crystal & symmetry & system & experiment & method & remark & result \\
\hline
NbCo$_2$Ga & P4/mmm & - & - & GGA-PBE & - & N(E) within ~0.2 eV of E$_F$ 0.763 states/eV per atom; mean Fermi speed 3.676 10⁵ m/s \\
WVC2 & P-6m2 & - & - & GGA-PBEsol & - & B$_0$ 349 GPa \\
tetragonal SrC2 & I4/mmm & - & - & GGA-PBEsol & - & c$_{44}$ -3.41 GPa \\
ZnTe & F-43m & -1.5% isotropic strain within the (110) plane & unstrained ZnTe (F-43m): electron mass = 0.12 m_e (average weighted mass) & PBEsol+D3(BJ) & - & m$_e$* 0.10 m_e \\
wurtzite MgO & P6$_3$mc & in the ZnO lattice & unstrained MgO (rocksalt, Fm-3m): band gap = 7.5 eV (approximate value) & GGA-PBEsol & - & calculated lowest direct bandgap 3.630 eV \\
AlSb & F-43m & - & highest zone-centre phonon = 319 cm⁻¹ (infrared reststrahlen reflectivity) & optB86b-vdW & without LO-TO splitting & highest-frequency Γ mode without LO–TO splitting 309 cm^-1 \\
CdSe & Fm-3m & - & - & GGA-PBE & doubtful & N(E) within ~0.2 eV of E$_F$ 0.182 states/eV per atom \\
delafossite CuAlO$_2$ & R-3m & -0.75% strain applied along the [11-20] axis & - & rigid-ion Morse (force field) & - & ΔE vs. the undeformed cell 0.439 meV per atom; uniaxial stress (+ tensile, − compressive) -1.947 GPa \\
RhIn$_3$ & Pm-3m & - & - & optB88-vdW & - & E$_f$ 0.09 eV/atom \\
BeTe & F-43m & +2% strain applied along the [111] axis & unstrained BeTe (F-43m): band gap = 2.8 eV (indirect) & mBJ & - & calculated band gap E$_g$ 2.59 eV \\
hexagonal close-packed Re & - & +2.4% (0001) biaxial strain, out-of-plane dimension fixed & - & PET-OMAD-S (machine-learned potential) & - & lowest zone-centre optic mode frequency (negative when imaginary) 102.6 cm^-1 \\
B2 ScAg & Pm-3m & +2% strain applied along the [001] axis & - & GGA-PBE & - & calculated band gap E$_g$ 0.00 eV \\
hcp Ag & P6$_3$/mmc & - & volume = 17.81 Å³/atom (diffraction) & PET-MAD-S 1.6 (machine-learned potential) & - & V/N 17.5 Å3/atom \\
B2 AuY & Pm-3m & - & - & GGA-PBEsol & - & N(E) within ~0.2 eV of E$_F$ 0.603 states/eV per atom; mean Fermi speed 6.094 10⁵ m/s; direction-averaged Drude plasma frequency 5.378 eV; direction-averaged ρλ 11.79 10⁻¹⁶ Ω m² \\
RbAg$_3$Br$_4$ & Pm-3m & - & - & PET-OMAD-S (machine-learned potential) & doubtful: the cell and its end members may not have kept one structure & ΔH$_{mix}$ relative to RbBr (Fm-3m) and AgBr (Fm-3m) 150.7 meV per atom \\
rock salt MgSe & - & -1.5% strain applied along the [110] axis & unstrained MgSe (zinc blende, F-43m): band gap = 4.05 eV (300 K) & HSE06@PBE & - & calculated lowest direct bandgap 3.576 eV \\